Calculated properties

Al<sub>2</sub>O<sub>3</sub>(01-12) (R-3c)/Ba<sub>2</sub>HfS<sub>4</sub>(001) (I4/mmm) junction; r2SCAN+rVV10; ideal work of separation 1.09 J/m2; closest atomic contact across the interface 2.50 angstrom; interface dipole (ID) 1.16 eV
Pt(100) (Fm-3m)/FeAs<sub>2</sub>(101) (Pnnm) junction; r2SCAN+rVV10; closest atomic contact across the interface 2.34 angstrom; interface dipole (ID) 0.952 eV
benitoite-type BaSi<sub>4</sub>O<sub>9</sub>; r2SCAN; E<sub>form</sub> -3.10 eV per atom
Ba<sub>4</sub>Ta<sub>2</sub>O<sub>9</sub>(0001) (P6<sub>3</sub>/m)/YVO<sub>4</sub>(110) (I4<sub>1</sub>/amd) interface; r2SCAN+rVV10 with HSE06 band edges; valence-band edge of Ba<sub>4</sub>Ta<sub>2</sub>O<sub>9</sub> above that of YVO<sub>4</sub> 1.02 eV; conduction-band edge of Ba<sub>4</sub>Ta<sub>2</sub>O<sub>9</sub> above that of YVO<sub>4</sub> 2.16 eV
AlTh<sub>2</sub> (space group I4/mcm, #140); r2SCAN; shear modulus of elasticity 28 GPa; E 74 GPa
Bi<sub>2</sub>Ru<sub>2</sub>O<sub>7</sub>(111) (Fd-3m)/W<sub>2</sub>C(101) (Pbcn) junction; r2SCAN+rVV10; ideal work of separation 3.49 J/m2; closest atomic contact across the interface 1.90 angstrom; work function of Bi<sub>2</sub>Ru<sub>2</sub>O<sub>7</sub> minus that of W<sub>2</sub>C 0.292 eV
Zr<sub>5</sub>Si<sub>3</sub>(10-11) (P6<sub>3</sub>/mcm)/CuAl<sub>2</sub>(101) (I4/mcm) junction; r2SCAN+rVV10; ideal work of separation 3.49 J/m2; closest atomic contact across the interface 2.42 angstrom; work function of Zr<sub>5</sub>Si<sub>3</sub> minus that of CuAl<sub>2</sub> -1.25 eV
vertical PtTeS/GeSe heterostructure of monolayers; r2SCAN+rVV10 (remark: unreliable, as it has next to no gap); adhesion energy 22.4 meV Å⁻²; interlayer separation 3.00 angstrom; interfacial dipole shift 0.642 eV
GeSe(001) (Pnma)/NdGaO<sub>3</sub>(100) (Pnma) junction; r2SCAN+rVV10; ideal work of separation 0.737 J/m2; closest atomic contact across the interface 1.87 angstrom; interface dipole (ID) -0.116 eV
GeAsSe(001) (Pnna)/Bi<sub>4</sub>Ge<sub>3</sub>O<sub>12</sub>(100) (I-43d) interface; r2SCAN+rVV10 with HSE06 band edges; valence-band edge of GeAsSe above that of Bi<sub>4</sub>Ge<sub>3</sub>O<sub>12</sub> 1.30 eV; conduction-band edge of GeAsSe above that of Bi<sub>4</sub>Ge<sub>3</sub>O<sub>12</sub> -1.01 eV
AgScO<sub>2</sub>(01-12) (R-3m)/RuAs<sub>2</sub>(101) (Pnnm) junction; r2SCAN+rVV10; ideal work of separation 1.33 J/m2; closest atomic contact across the interface 1.92 angstrom; interface dipole (ID) -0.821 eV
Ti<sub>8</sub>ON<sub>3</sub> (space group Immm, #71); r2SCAN; magnetic moment per atom 0.00 μ_B/atom
P212121 Ag2SiO3(001) on P63mc BeO(11-20); r2SCAN+rVV10; ideal work of separation 1.04 J/m2; closest atomic contact across the interface 1.57 angstrom; interface dipole (ID) -1.21 eV
TlAsS<sub>2</sub>(001) (P2<sub>1</sub>/c)/InN(11-20) (P6<sub>3</sub>mc) interface; r2SCAN+rVV10 with HSE06 band edges; valence-band edge of TlAsS<sub>2</sub> above that of InN 0.551 eV; conduction-band edge of TlAsS<sub>2</sub> above that of InN 2.02 eV
Im-3m Nb(100) on I-4 ZnGa2S4(100); r2SCAN+rVV10 (remark: this method failed a lab check: work of separation); ideal work of separation 2.89 J/m2
Cr<sub>2</sub>B (space group Fddd, #70); r2SCAN; W<sub>ad</sub> on MgO(001) (r2SCAN) 1.42 J/m2; interface energy with MgO(001) (r2SCAN) 2.76 J/m2; r2SCAN wetting ratio W<sub>a</sub>/W<sub>c</sub> on MgO(001) substrates 0.23
SrMg(111) (Pm-3m)/Cu(111) (Fm-3m) junction, lattice match 3; r2SCAN+rVV10; ideal work of separation 2.03 J/m2; closest atomic contact across the interface 2.51 angstrom; work function of SrMg minus that of Cu -1.95 eV
LaCd(110) (Pm-3m)/Cu<sub>2</sub>CdGeSe<sub>4</sub>(001) (I-42m) contact; r2SCAN+rVV10 with HSE06 band edges (remark: this method failed a lab check: a barrier's change between two metals on one substrate); n-type Schottky barrier height 0.326 eV; p-type Schottky barrier height 0.502 eV
CuZn(110)/fluorite-type ThO<sub>2</sub>(111); r2SCAN+rVV10 (remark: this method failed a lab check: a work of adhesion's change between two substrates); ideal work of separation 0.750 J/m2; adhesion energy W<sub>ad</sub> (capped at twice the metal's surface energy) 0.749 J/m2; equilibrium wetting angle θ<sub>eq</sub> 122 deg
rock-salt YN; r2SCAN; volume per atom 14.7 Å^3/atom [experiment: volume 14.50 Å³/atom (diffraction)]
Fm-3m HfN(100) on P63/mmc WSe2(0001); r2SCAN+rVV10 with HSE06 band edges (remark: this method failed a lab check: a barrier's change between two metals on one substrate); n-type Schottky barrier height 0.372 eV; p-type Schottky barrier height 1.04 eV
C(0001) (P6<sub>3</sub>/mmc)/BaO<sub>2</sub>(001) (I4/mmm) junction, lattice match 2; r2SCAN+rVV10 (remark: this method failed a lab check: work of separation); ideal work of separation 0.410 J/m2
AlGaN (Al content 18.75%)/In<sub>0.125</sub>Al<sub>0.75</sub>Ga<sub>0.125</sub>N heterostructure (substrate: Al<sub>0.1875</sub>Ga<sub>0.8125</sub>N(0001)); HSE06 + spin-orbit coupling (remark: this method failed a lab check: barrier for holes); valence-band edge of Al<sub>0.1875</sub>Ga<sub>0.8125</sub>N above that of In<sub>0.125</sub>Al<sub>0.75</sub>Ga<sub>0.125</sub>N 0.221 eV
P63/mmc NbSe2(0001) on R-3m LiRhO2(0001); r2SCAN+rVV10 (remark: this method failed a lab check: work of separation); ideal work of separation 0.756 J/m2